Calculated properties

Fe3InAl2 (P4/mmm); DFT (PBEsol); ρ 7.141 g/cc; mean nearest-neighbour (NN) spacing 2.527 angstrom; a 2.837 angstrom; unit cell dimension c 9.714 angstrom; average In-site bond length (8 nearest neighbors) 2.775 angstrom
Cu2 Ga1 Sn1 Sr1 (No. 44), in the SrAg$_{2}$GaSn lattice; DFT (PBEsol); mean nearest-neighbour (NN) spacing 2.799 angstrom; average Cu-site bond length (first coordination sphere) 2.838 angstrom
Pd2GaSi (P4/mmm); DFT (PBEsol); bulk modulus 163 GPa
magnesium selenide (MgSe) (No. 136), shear strain of +3.38% between the [001] and [110] directions; r2SCAN+rVV10; ΔE vs. the undeformed cell 1.386 meV atom⁻¹; shear stress 0.490 GPa
Cs2 Li1 Sb1 (No. 216); hybrid DFT (HSE06) (remark: doubtful: the cell is unstable against strain in DFT); single-crystal elastic constant C11 25.54 GPa; single-crystal elastic constant C12 10.32 GPa; single-crystal elastic constant C44 -34.65 GPa
CaPt2SiGe (I4mm); DFT (PBEsol); atomic volume 17.9 A^3/atom
Ir1 Nb2 Pt5 (No. 139), [100] axis strained by -3%, remaining dimensions unchanged; DFT (PBEsol); average DOS within approximately ±0.2 eV of the Fermi level 0.926 states/eV per atom; ΔE vs. the undeformed cell 22.50 meV atom⁻¹; axial stress under uniaxial loading (tensile positive) -16.67 GPa
L12 CrPt3 (Pm-3m); rMGGAC; net magnetic moment μ 0.80 μB per atom; vs lab value: saturation moment per atom = 0.63 μB (spontaneous magnetization)